phoenicochroite (Pb$_{2}$CrO$_{5}$), neutral Cr on the Pb site (5-fold site), 32-atom cell, μ$_{i}$ = μ$_{i}$(pure element) | DFT-PBEsol (remark: doubtful: it relaxed to a cell whose proportions differ from the given one's by over 8%) | ΔE$_{f}$: -0.24 eV
ordered Ge$_{0.7}$Si$_{0.3}$ in Cm, substitutional B impurity at the Si site (site 1 of 3), 1 out of 9 | DFT-PBEsol | calculated largest spacing between adjacent energy levels near the Fermi level: 0.313 eV | calculated gap between the highest occupied and lowest unoccupied levels: 0.000 eV
MgC2 in I4/mmm, P substituting for C, 1 in 16 | DFT-PBE (remark: doubtful) | net spin magnetization integrated over the cell: 0.248 Bohr magnetons | maximum atom-resolved spin moment: 0.024 Bohr magnetons
ordered W$_{0.5}$Mo$_{0.5}$O$_{2}$ in P-6m2 | PET-OMat-S+D3(BJ) (machine-learned potential) | B$_{0}$: 135 GPa
Co-Pd compound CoPd in P-6m2 | PBE+rVV10L | net magnetic moment μ: 1.12 μ_B/atom [experiment: CoPd (Fm-3m): saturation moment per atom = 1.16 μB (extrapolated to 0 K and infinite field, magnetic induction)]
rock salt ytterbium telluride(001) surface, 9.3 Å slab | DFT-PBEsol | surface formation energy: 0.46 J/m^2
Hf2V2S3Se5, sheet | DFT-PBEsol | E$_{vac}$ − E$_{F}$: 5.39 eV
Hf3As2S3 in P-62m, neutral Hf vacancy, 24-atom cell | DFT-PBE | density of states N(E) averaged over approximately E$_{F}$ ± 0.4 eV: 0.159 states/eV per atom
Al$_{2}$Si$_{2}$O$_{7}$(001) surface in C2/c, 4.4 Å slab | SevenNet-0 (machine-learned potential) | surface formation energy: 1.34 J/m^2
Ge$_{3}$Sc$_{2}$Se$_{3}$Te$_{3}$ in P-1, substitutional As impurity at the Se site (6-fold site), 1 out of 9 | DFT (LDA) | substitution energy E$_{sub}$: 0.69 eV
orthorhombic platinum silicide in Pnma | DFT-PBE | V/N: 15.4 Å3/atom [experiment: volume = 14.95 Å³/atom (diffraction)]
TiGeO$_{4}$(100) surface in Cmmm, 12.8 Å slab | DFT-PBEsol | valence band maximum below the vacuum level: 7.60 eV
Li$_{2}$Mn$_{3}$NbO$_{8}$ (lithium manganese niobium oxide) in C2/m, substitutional Mg impurity at the Mn site (site 2 of 2), 1 out of 6 | PW91+U (remark: doubtful: the moment doesn't fit the electron count, so bands are partly filled on this k-mesh) | net spin magnetization integrated over the cell: 11.29 Bohr magnetons | maximum atom-resolved spin moment: 3.730 Bohr magnetons
Fe-Pt-Ni compound FePtNi in P3m1, substitutional Ga impurity at the Pt site, 25% Ga-doped | vdW-DF2 | density of states N(E) averaged over approximately E$_{F}$ ± 0.4 eV: 0.898 states/eV per atom | spin polarization P close to the Fermi level: -49.07 % | net spin magnetization integrated over the cell: 14.01 Bohr magnetons | maximum atom-resolved spin moment: 2.715 Bohr magnetons
TaNbMo$_{2}$O$_{11}$ (tantalum niobium molybdenum oxide) in R3m | PBE+D3(BJ) | electron effective mass m*: 0.69 mₑ
Mg3La in Fm-3m | DFT-PBEsol | V/N: 25.6 Å3/atom [experiment: volume = 26.29 Å³/atom (diffraction)]